Task: estimate the r²SCAN-L result for BaFeRhO6 [P312] (at 4.5 GPa) (remark: doubtful).
Answer: largest spin moment on one atom 2.012 μB

Task: estimate the r²SCAN+rVV10 result for Fe3As2O8 [P-1] (under biaxial strain of +2% in the (001) plane, other dimensions fixed).
Answer: largest spin moment on one atom 3.502 μB

Q: What does B1WC give for ReTe2Cl12 [P-1] (ε_[001] = -1.2%, uniaxial)?
A: The largest spin moment on one atom is 2.404 μB.

Q: What does r²SCAN+rVV10 give for α-NiMoO4 (under biaxial strain of +2.4% in the (100) plane, other dimensions fixed)?
A: The largest spin moment on one atom is 1.677 μB, the energy relative to the unstrained cell is 13.98 meV/atom and the mean in-plane stress, positive in tension is 7.299 GPa.
Experiment gives unstrained NiMoO4 (C2/m) an ordered moment of 1.62 μB (for Ni, 1.5 K, neutron powder diffraction).

Task: estimate the HSE06+D3(BJ) result for V3ZrS8 [R-3m] (same cell size and shape as Hf3ZrS8).
Answer: largest spin moment on one atom 1.171 μB

Q: What does PBEsol+U give for Ba2NiWO6 [Fm-3m]?
A: The largest spin moment on one atom is 1.768 μB.
As measured, Ba2NiWO6 (Fm-3m) has an ordered moment of 2.3 μB (perovskite, for Ni, neutron diffraction).

Q: What does r²SCAN0 give for LiCrTe2 [P-3m1]?
A: The largest spin moment on one atom is 3.451 μB.
As measured, it has an ordered moment of 2.36 μB (for Cr, 4 K, neutron powder diffraction).

Q: What does DFT-PBEsol give for BaVI4 [P2/m]?
A: The largest spin moment on one atom is 2.692 μB.

Task: estimate the DFT-HSE06 result for ZnCoO2 [Pmmm].
Answer: largest spin moment on one atom 2.641 μB

Task: estimate the DFT-HSE06 result for SrCoF4 [Cmcm].
Answer: largest spin moment on one atom 2.785 μB

Q: What does DFT (LDA) give for Fe2Pt3Pd2 [C2/m] (spins parallel)?
A: The largest spin moment on one atom is 2.966 μB.

Task: estimate the TASK result for KTlMnSnI6 [R3] (same cell size and shape as TlAgMnSnI6).
Answer: largest spin moment on one atom 4.502 μB

Q: What does HSE06+D3(BJ) give for VMo2S4Te2 [P3m1]?
A: The largest spin moment on one atom is 1.267 μB.

Q: What does DFT-HSE06 give for InV4NiSe8 [F-43m] (remark: doubtful)?
A: The largest spin moment on one atom is 1.657 μB.

Task: estimate the LDA+U result for CuMoO4-III (remark: not the ground state).
Answer: largest spin moment on one atom 0.725 μB

Task: estimate the DFT-r2SCAN result for KGdTe2 [R-3m] (ε_[1-100] = +1%, uniaxial).
Answer: largest spin moment on one atom 6.783 μB